Computed values

Calculations on the (0001) surface of Zr2ZnC (space group P63/mmc) with r2SCAN yield a surface formation energy of 1.37 J/m2.
With r2SCAN, we obtain for Ti5NbC3 (space group C2/m) a bulk modulus B of 202 GPa.
With r2SCAN, we obtain for Li<sub>4</sub>TaO<sub>4</sub> (space group I4/m) a computed energy band gap of 0.00 eV.
With r2SCAN+DMFT at 600 K with a fixed double counting, paramagnetic, we obtain for HfMnGe (space group P-62m) a gap in the paramagnetic DMFT spectral function of 0.0 eV, a largest DMFT instantaneous on-site magnetic moment (z component) of 2.46 Bohr magnetons and a largest long-lived local moment along one axis in paramagnetic DMFT of 1.60 Bohr magnetons.
Calculations on Mg<sub>11</sub>Mn<sub>2</sub>O<sub>13</sub> (space group Immm) with r2SCAN+U yield an E<sub>form</sub> of -2.87 eV per atom.
With r2SCAN, we obtain for Bi5Al2O12 (space group C2/m) a rigidity modulus of 50 GPa and an elastic modulus (E) of 132 GPa.
With DD-r2SCANH with spin-orbit coupling, we obtain for Cd2SnSiP4 (space group I-4) a computed energy band gap of 2.12 eV.
With HSE06+D3, we obtain for CuCdGaS<sub>3</sub> (space group Cc) a computed energy band gap of 1.86 eV.
Calculations on CaCd2As2 (space group P-3m1) with r2SCAN+rVV10 yield a total magnetic moment per atom of 0.00 μB per atom.
Calculations on K<sub>3</sub>NaFe<sub>2</sub>O<sub>8</sub> (space group P-3m1) with r2SCAN+U yield an average volume per atom of 15.4 Å³/atom.
With DD-r2SCANH with spin-orbit coupling, we obtain for Ra<sub>3</sub>Ge<sub>4</sub>P<sub>6</sub> (space group P2<sub>1</sub>/m) a DD-r2SCANH minimum direct gap minus fundamental gap of 0.13 eV.
With r2SCAN, we obtain for TaW<sub>3</sub> (space group Fm-3m) a computed energy band gap of 0.00 eV.
With r2SCAN, we obtain for the (110) surface of Pt<sub>7</sub>Cu (space group Fm-3m) an electron work function of 5.26 eV.
With HSE06, we obtain for AgGa3As2Se2 (space group Fmm2) a computed energy band gap of 0.73 eV.
With r2SCAN, we obtain for the (213) surface of KIO<sub>4</sub> (space group I4<sub>1</sub>/a) (remark: may be polar) a surface formation energy of 0.41 J/m2.
With r2SCAN, we obtain for Tb<sub>2</sub>BC (space group C2/m) a bulk modulus B of 61 GPa.
In the lab, the (111) surface of Al (Fm-3m) shows a work function of 4.25 eV (single crystal, (111) face, clean surface). With r2SCAN, we obtain for the (111) surface of Al an electron work function of 4.09 eV.
With r2SCAN, we obtain for the (111) surface of KTlSe3 (space group Cmc21) a surface formation energy of 0.20 J/m2.
With r2SCAN, we obtain for AgMo6Se8 (space group R-3) an E<sub>form</sub> of -0.56 eV per atom.
Calculations on Mg<sub>2</sub>TeO<sub>5</sub> (space group C2/c) with r2SCAN yield a volumetric mass density of 4.80 g/cc, an energy relative to the most stable decomposition products of 10 meV per atom and a cohesive energy of the solid of 4.60 eV per atom.
With r2SCAN, we obtain for FeCo<sub>14</sub>Ga (space group Cmmm) a bulk modulus B of 199 GPa.
With HSE06, we obtain for KCu<sub>2</sub>NbS<sub>4</sub> (space group Ama2) (carriers: both) a min[E<sub>CB2</sub>(k) − E<sub>CB1</sub>(k)] for k near the CBM (HSE06, up to 5 eV) of 0.01 eV, a smallest principal hole effective mass (HSE06) of 0.65 m0, a m<sub>h</sub>* in the heaviest direction (HSE06) of 3.03 m0, an assured HSE06 hole DOS effective mass of 1.41 m0, a hole Fermi surface complexity factor (HSE06) of 1.4 and an assured HSE06 complexity factor for holes of 1.1.
Measurements on Mn3O4 (I41/amd) find a bulk modulus of 134 GPa (tetragonal spinel, powder, high-pressure XRD). Calculations on α-Mn<sub>3</sub>O<sub>4</sub> with r2SCAN+U yield a bulk modulus B of 142 GPa.
Calculations on KMgBi (space group P4/nmm) (compare: elements) with RPBE yield a V<sub>RPBE</sub> of 36.34 Å³/atom and a ΔE<sub>f</sub> (RPBE) of -0.478 eV per atom.
Calculations on Ti<sub>4</sub>TaN<sub>4</sub> (space group I4/m) with r2SCAN yield a volumetric mass density of 7.44 g/cc, a cohesive energy of the solid of 6.79 eV per atom and a DOS at E<sub>F</sub> of 0.40 per eV per atom.
Calculations on Sc<sub>2</sub>Se<sub>2</sub>S (space group Fddd) (light: lamp, lifetime: 1, gap: HSE06, bands: semilocal) with HSE06, with r2SCAN's spin-orbit correction yield a computed band-gap energy (E<sub>g</sub>) in the PV cell of 1.44 eV.
Calculations on Li<sub>2</sub>MgZrO<sub>4</sub> (space group I-4m2) with HSE06 yield a computed direct gap E<sub>g</sub>^dir of 4.93 eV and a computed E<sub>g</sub>^SOC of 4.71 eV.
With the RPA on formation and cohesion (on r2SCAN's orbitals), we obtain for Ti<sub>2</sub>CS MAX phase (remark: from hcp Ti) a RPA-calculated E<sub>form</sub> of -1.37 eV per atom.
When La3CuSnSe7 (P63) is measured, the density is 6.1208 g/cm³ (hexagonal, calculated from X-ray cell). With HSE06, we obtain for La3CuSnSe7 (space group P63) a computed direct gap E<sub>g</sub>^dir of 2.31 eV, a volumetric mass density of 6.02 g/cc and an energy relative to the most stable decomposition products of -36 meV per atom.
With r2SCAN, we obtain for the (151) surface of Fe<sub>5</sub>Co (space group Cmmm) an electron work function of 4.44 eV.
Calculations on Nd<sub>3</sub>Ni<sub>2</sub>Al<sub>5</sub> (space group P4/mbm) with r2SCAN (remark: 4f moments left out) yield a total magnetic moment per atom of 0.00 μB per atom.
Calculations on HgSnBi2 (space group P4/mmm) with r2SCAN+rVV10 yield an excess of occupied over unoccupied states in the immediate vicinity of E<sub>F</sub> of -1.7 % and a density of states on the low-DOS side of the Fermi energy of 0.46 per eV per atom.